First-principles data

Within PBE+D3(BJ), a 2D slab of Bi$_2$SeTe$_2$ is found to have a lattice constant a of 4.263 Å, an avg. NN distance r$_{NN}$ of 3.047 Å and a distance between the outermost atomic planes of 7.271 Å.
As$_2$CoNi in P$\bar{3}$m1 was studied in DFT (PBE), where its lattice constant a equals 3.608 Å, its c-axis length equals 5.015 Å, its ρ$_{calc}$ equals 7.856 g/cm^3, its avg. NN distance r$_{NN}$ equals 2.419 Å and its average nearest-neighbor distance around As (CN = 6) equals 2.432 Å.
HfSe$_2$Te$_2$Zr in Pm was studied in PBE+D3(BJ), where its lattice constant a equals 6.362 Å, its lattice parameter b equals 3.799 Å, its c-axis length equals 6.578 Å, its ρ$_{calc}$ equals 7.133 g/cm^3, its avg. NN distance r$_{NN}$ equals 2.733 Å and its lattice angle β of the conventional cell equals 90.02 degrees.
Within PBE+D3(BJ), a 2D slab of I$_2$Mg (2L, parallel orientation, I eclipsing I) is found to have a lattice constant a of 4.121 Å, an avg. NN distance r$_{NN}$ of 2.914 Å, a distance between the outermost atomic planes of 10.88 Å and an interlayer separation d (center to center) of 7.518 Å.
Within DFT (PBEsol), BFe in Pnma is found to have a lattice constant a of 5.314 Å, a lattice parameter b of 2.937 Å, a c-axis length of 3.953 Å, a ρ$_{calc}$ of 7.177 g/cm^3, an avg. NN distance r$_{NN}$ of 1.953 Å and an average nearest-neighbor distance around Fe (CN = 7) of 2.118 Å. In experiments on it, a = 5.505 Å (powder XRD, on the paper's own axes) and the density is 6.75 g/cm³.
Within DFT (PBE), Pb$_2$STe in Pm is found to have a lattice constant a of 4.620 Å, a lattice parameter b of 4.433 Å, a c-axis length of 6.494 Å, a ρ$_{calc}$ of 7.171 g/cm^3, an avg. NN distance r$_{NN}$ of 2.911 Å and a lattice angle β of the conventional cell of 91.67 degrees.
Within PBE+D3(BJ), a 2D slab of CdF$_2$ (bilayer, 0° twist, F over deeper-lying F) is found to have a lattice constant a of 3.527 Å, an avg. NN distance r$_{NN}$ of 2.269 Å, a distance between the outermost atomic planes of 6.310 Å and an interlayer separation d (center to center) of 4.299 Å.
A 2D slab of S$_2$Sn (bilayer, one layer rotated by 180°, S directly above S) was studied in PBE+D3(BJ), where its lattice constant a equals 3.654 Å, its avg. NN distance r$_{NN}$ equals 2.579 Å, its distance between the outermost atomic planes equals 9.583 Å and its interlayer separation d (center to center) equals 6.614 Å.